compound, symmetry, case, measured, method, remark, result
Ta3Ti3BSi2, P-62m, 1 + 1 superlattice, -, PBE, -, calculated band gap 0.00 eV
ordered In₀.₅Ga₀.₅Sb, P3m1, 3:3 superlattice, -, PET-OMat-S (machine-learned potential), -, formation energy -0.10 eV/atom
molybdenum(IV) sulfide (MoS₂), -, "sheet, 2L, θ = 180°, S atop Mo", -, PBE+D3(BJ), -, binding energy of the two layers 0.502 J/m²
face-centered cubic cobalt metal, -, -, saturation moment per atom = 1.8 μB (fcc), PBE, -, magnetic moment 1.68 μB/atom
GeSi₂, I4₁/amd, -, -, vdW-DF, -, shear modulus (Hill average) 56.42 GPa; Young's modulus (Hill average) 133.3 GPa; elastic constant C11 151.6 GPa; elastic constant C12 15.69 GPa; elastic constant C13 41.70 GPa; elastic constant C33 126.1 GPa
SnPtSe₂S₂, Cm, 3:3 superlattice, -, rev-vdW-DF2, -, density 6.611 g/cm³; mean distance to the nearest neighbour 2.500 Å; lattice constant a 34.17 Å; lattice constant b 3.725 Å; lattice constant c 6.434 Å; β of the conventional cell 99.51 °
strontium selenite (SrSeO₃), P2₁/m, -, "volume = 15.29 Å³/atom (295 K, diffraction)", MACE-MPA-0 (machine-learned potential), -, volume 16.2 Å³/atom
Zn₆SSe₅, Cm, -, -, LDA, doubtful: it includes the strain energy of another functional's geometry, formation energy -0.60 eV/atom
AlInPBr, Pm, 4:4 superlattice, -, revPBE+D3(BJ), "doubtful: the k-points may have missed a band edge, or a crossing of bands", calculated band gap 1.17 eV
HgGeSe₂, -, sheet, -, r2SCAN, doubtful, electron affinity 5.54 eV
ordered TiW₀.₅Mo₀.₅Si₂, Pmm2, -, -, PBEsol, -, density of states within about 0.4 eV of the Fermi level 0.458 states/eV per atom
BaSrF4, P4/nmm, 2 + 2 superlattice, -, PBE, -, density 4.472 g/cm³; mean distance to the nearest neighbour 2.612 Å; lattice constant a 4.278 Å; lattice constant c 12.21 Å; mean distance from Ba to its 8 nearest neighbours 2.680 Å; mean distance from Sr to its 8 nearest neighbours 2.578 Å